Computed values

| crystal | symmetry | observed | functional | result |
|---|---|---|---|---|
| monoclinic P₂O₅ | #11 | P4O10 (amorphous): cohesive energy = 1626.8 kcal/mol (atomization enthalpy at 298 K, thermochemical enthalpies); P4O10 (phase not stated): density = 2300 kg/m³ (298 K) | r²SCAN+rVV10 | density 2.86 g/cm³; cohesive energy 5.18 eV/atom |
| cubic TiFeRhSn | #216 | - | DFT (r2SCAN) | formation energy -0.5 eV per atom |
| trigonal LiZn₂ScS₄ | #156 | - | hybrid DFT (HSE06) | theoretical band gap 1.9 eV |
| tetragonal ordered CuI₀.₅Br₀.₅ | #122 | - | DFT (r2SCAN) | volume 25 Å³ per atom |
| GaSi3 | P-3 | - | PET-MAD, harmonic, on a structure that the potential relaxed and DFT didn't | lowest optical phonon at Γ (negative if imaginary) by a learned potential 21 cm⁻¹; highest phonon at Γ without the LO shift by a learned potential 516 cm⁻¹; lowest phonon among the waves that double the cell (negative if imaginary) by a learned potential 12 cm⁻¹; most imaginary phonon (negative, or 0 if there is none) by a learned potential 0 cm⁻¹; top of the phonon spectrum by a learned potential 516 cm⁻¹; mean phonon frequency by a learned potential 280 cm⁻¹ |
| rock-salt GaN | Fm-3m | - | DFT (r2SCAN) | net magnetic moment 0.0 μB per atom |
| rhombohedral GeTe | #166 | GeTe (Fm-3m): volume = 27.27 Å³/atom (diffraction) | r²SCAN+rVV10 | volume 28 Å³ per atom |
| monoclinic AlBSF₄ | #4 | - | r²SCAN+rVV10 | formation energy -2.9 eV per atom |